Simulation summary

Fe₅Co₄Pt in P4/mmm was studied in DFT (PBE) (remark: doubtful: it includes the strain energy of another functional's geometry), where its energy of formation equals -0.07 eV/atom.
Within DFT (PBEsol), SnGeSeTe in Pmc21 (remark: doubtful) is found to have a mean electron mass of 0.16 m_e.
Within r2SCAN+rVV10, Cu₃Ni in Pm3̄m is found to have a density of states within about 0.2 eV of the Fermi level of 0.489 states/eV per atom.
As measured, SiO2 (amorphous) has an ionisation energy of 9.4 eV. Within DFT (r2SCAN), the (0001) surface of quartz (silica) in P3₂21 (7.3 Å thick layer) is found to have an ionization energy of 8.77 eV.
Within PET-OMat-S (machine-learned potential), Ge₇C in P4̄3m is found to have a bulk modulus of 70 GPa.
Within GFN1-xTB (tight binding), Te substituting for Se in NbSSe in P-6m2 (1 in 8) (remark: doubtful: the cells may differ in a second way, such as a distortion that only some of them made, so their differences needn't come from the stated change) is found to have a density of states within about 0.4 eV of the Fermi level of 1.006 states/eV per atom.
the (010) Hf₂Zr₃C₂N₃ surface in Immm (9.1 Å thick layer) was studied in DFT (PBEsol), where its mean distance to the nearest neighbour equals 2.197 Å, its distance between the film's outermost nuclei equals 6.936 Å and its shortest distance between two atoms equals 2.092 Å.
Within DFT (PBE), K_Cs in CsMnI₃ (cesium manganese iodide) in P6₃/mmc (1-in-6 replacement) is found to have a net spin moment of the cell of 0.000 μB and a largest spin moment on one atom of 4.323 μB.
Within DFT (PBEsol), YSc3InN5 in Imm2 is found to have a volume of 12.1 Å³/atom.
In the lab, bulk MgSiN2 (wurtzite-type superstructure, orthorhombic, Pna21) shows a band gap of 5.6 eV (powder, X-ray absorption and emission spectroscopy). the (010) orthorhombic magnesium silicon nitride surface (6.5 Å thick layer) was studied in hybrid DFT (HSE06), where its theoretical band gap equals 3.86 eV.
The (110) surface of zinc-blende BP in F-43m (8.0 Å film) was studied in r2SCAN+D4, where its ionization energy equals 5.87 eV.
Experimentally, undoped GaN (zincblende, F-43m) has a band gap of 3.27 eV (direct). Within r2SCAN+D3(BJ), C_N in zincblende gallium nitride (1-in-16 replacement) is found to have a theoretical widest gap near the Fermi level of 1.976 eV and a theoretical gap between filled and empty levels of 0.000 eV.
Within DFT (PBE), the (110) Hf₂TiN₃ surface in I4/mmm (8.9 Å thick layer) is found to have a work function of 2.25 eV.
Ti2CoNiSi2 in Pmn21 was studied in DFT (PBE), where its density of states within about 0.4 eV of the Fermi level equals 0.714 states/eV per atom.
the (112̄0) alpha-lithium aluminate surface in R3̄m (8.5 Å thick layer) was studied in DFT (r2SCAN), where its theoretical band gap equals 4.16 eV.
TaMoSe₄ in Cm was studied in r2SCAN+D3(BJ), where its density of states within about 0.2 eV of the Fermi level equals 0.504 states/eV per atom.
Within r2SCAN+rVV10, Bi_Sn in MoSnS₄ in P6̄m2 (1-in-4 replacement) is found to have a theoretical gap between filled and empty levels of 0.000 eV.
Within DFT (PBE), Hf4As2O4BrCl in P1 is found to have an energy of formation of -2.18 eV/atom.
Within DFT (PBE), As substituting for C in Si2GeC in P63mc (1 in 8) is found to have a substitution energy of -0.54 eV.
Within PBE+D3(BJ), ZnSiBi₂ in I4̄2d is found to have a theoretical band gap of 0.00 eV.
Within PET-OMat-S (machine-learned potential), the (112̄0) Fe₃Ge₂ surface in P6̄m2 (5.9 Å thick layer) is found to have a surface energy of 1.47 J/m2.
BaGeF6 in R-3m was studied in HSE06@PBE, where its theoretical band gap equals 7.89 eV.
Ga_Ge in Sn₃SiGe₂C₆ in Cm (1-in-6 replacement) was studied in PET-OMat-S (machine-learned potential), where its substitution energy equals 0.29 eV.
Within DFT-LDA, Br substituting for S (site 1 of 3) in NbMoS3Se in P3m1 (1 in 12) (remark: doubtful: the cells may differ in a second way, such as a distortion that only some of them made, so their differences needn't come from the stated change) is found to have a density of states within about 0.4 eV of the Fermi level of 0.480 states/eV per atom.